Simulation summary

| Formula | Symmetry | System | Method | Remark | Volume [Å³ per atom] | experiment |
|---|---|---|---|---|---|---|
| In2GeTe | I-42d, #122 | -0.8% biaxial strain in the (001) plane | PET-MAD-S 1.6 (machine-learned potential) | - | 32.2 | - |
| CuAlCl4 | I-4, #82 | - | PET-OMAD-S+D3(BJ) (machine-learned potential) | doubtful: it relaxed to a cell whose proportions differ from the given one's by over 8% | 21.9 | CuAlCl4 (Pna21): volume = 25.06 Å³/atom (293 K, diffraction) |
| Al2BAs3 | Imm2, #44 | -0.5% biaxial strain in the (100) plane | HSE03 | - | 19.4 | - |
| PtAu2In | I-4m2, #119 | - | r2SCAN | - | 17.5 | - |
| Sn6SiC | P3m1, #156 | +1.5% biaxial strain in the (0001) plane | PET-OMat-S (machine-learned potential) | - | 29.9 | - |
| PdNiGe | P4/nmm, #129 | +1.5% uniaxial strain along [110] | PET-OMat-S (machine-learned potential) | - | 13.9 | - |
| Ca2AuAl7 | P4mm, #99 | - | r2SCAN | - | 20.4 | - |
| Na2PbSe2O8 | R-3m, #166 | - | LDA | - | 13.0 | - |